Computed values

ScGaGeSiO7 (P1), -3% biaxial strain in the (001) plane
functional: DFT-r2SCAN
static dielectric constant: 11.7

Al1 Ga1 N2 (C2/m, #12), in the unit cell of ScAlN₂
functional: DFT-r2SCAN
static dielectric constant: 118.0

Cu1 K5 Sb2 (R-3m, #166), (0001)-plane biaxial strain: +2.4%
functional: r2SCAN+D3(BJ)-ATM
static dielectric constant: 13.2

Mo3 S8 W1 (Pmm2, #25)
functional: PBE+D3(BJ)
static dielectric constant: 12.6

2H-gallium monophosphide
functional: DFT-PBEsol
remark: doubtful
static dielectric constant: 12.3
measured: GaP (cubic, F-43m): static permittivity = 11.1

fluorite-type barium difluoride, (110)-plane biaxial strain: -2%
functional: DFT-PBE
static dielectric constant: 7.9
measured: unstrained BaF2 (Fm-3m): static permittivity = 7.32 (292 K, 500 Hz to 100 GHz)

anatase titanium(IV) oxide (I4₁/amd, #141)
functional: DFT-PBE
static dielectric constant: 59.5
measured: static permittivity = 31 (anatase, 298 K, at 1 MHz)

YAlO₃ (yttrium monoaluminate) (R32, #155), pressurized to 2 GPa
functional: DFT-PBEsol
static dielectric constant: 17.7
measured: YAlO3 (Pnma) at ambient pressure: static permittivity = 15.7 (at microwave frequency)

fluorite thorium oxide, (001)-plane biaxial strain: +2%
functional: PBEsol+D3(BJ)-ATM
static dielectric constant: 21.4
measured: unstrained ThO2 (Fm-3m): static permittivity = 18.9 (298 K, at 300 kHz)

α-caesium chloride (Pm-3m, #221), (001)-plane biaxial strain: -0.75%
functional: DFT-PBE
static dielectric constant: 9.7
measured: unstrained CsCl (Pm-3m): static permittivity = 7.2

Cd1 S1 Se1 Zn1 (Pmm2, #25)
functional: DFT-PBEsol
remark: doubtful
static dielectric constant: 10.4

cubic hafnium dioxide (Fm-3m, #225), pressurized to 12 GPa
functional: DFT-PBEsol
static dielectric constant: 28.6
measured: HfO2 (Fm-3m) at ambient pressure: static permittivity = 22 (single crystal, 298 K, stabilized with 15% yttria)